{"formula": "wurtzite gallium(III) phosphide", "sg": "P6_3mc", "expt.": "GaP (P63mc): band gap = 2.19 eV (nanostructure, film, 10 K, photoluminescence excitation)", "xc": "PBE+D3", "calculated band-gap energy [eV]": 1.39}
{"formula": "orthorhombic WMoO6", "sg": "Imma", "case": "at p = 3 GPa", "xc": "r²SCAN", "calculated band-gap energy [eV]": 0.49}
{"formula": "YAlO3", "sg": "Imma", "xc": "HSE06@PBE", "calculated band-gap energy [eV]": 6.30}
{"formula": "Ba2LaNbO6", "sg": "C2/m", "xc": "HSE03", "calculated band-gap energy [eV]": 4.33}
{"formula": "trigonal GaAlBi2", "sg": "P3m1", "case": "-2.4% axial strain in the [0001] direction", "xc": "PBEsol", "calculated band-gap energy [eV]": 0.00}
{"formula": "Ni4B3", "sg": "C2/c", "xc": "PBE", "calculated band-gap energy [eV]": 0.00}
{"formula": "tetragonal NaNbO2S", "sg": "P4/mmm", "xc": "HSE06", "calculated band-gap energy [eV]": 1.59}
{"formula": "tetragonal tin(II) fluoride", "xc": "PBE", "calculated band-gap energy [eV]": 3.25}
{"formula": "Sr2AlNbO6", "sg": "P4/mmm", "xc": "PBE", "calculated band-gap energy [eV]": 0.49}
{"formula": "Ce2SnSiO8", "sg": "I-4m2", "case": "+1% biaxial strain in the (110) plane", "xc": "PBE0", "calculated band-gap energy [eV]": 3.62}
{"formula": "rhombohedral LiFeMn2O6", "sg": "R3", "xc": "HSE06", "calculated band-gap energy [eV]": 3.18}
{"formula": "Sb2S3", "sg": "R-3m", "case": "-1.5% biaxial strain in the (0001) plane, other dimensions held", "expt.": "unstrained Sb2S3 (stibnite, Pnma): band gap = 1.72 eV", "xc": "LDA (VWN)", "remark": "doubtful: the gap is so narrow that the bands may be crossed or inverted", "calculated band-gap energy [eV]": 0.08}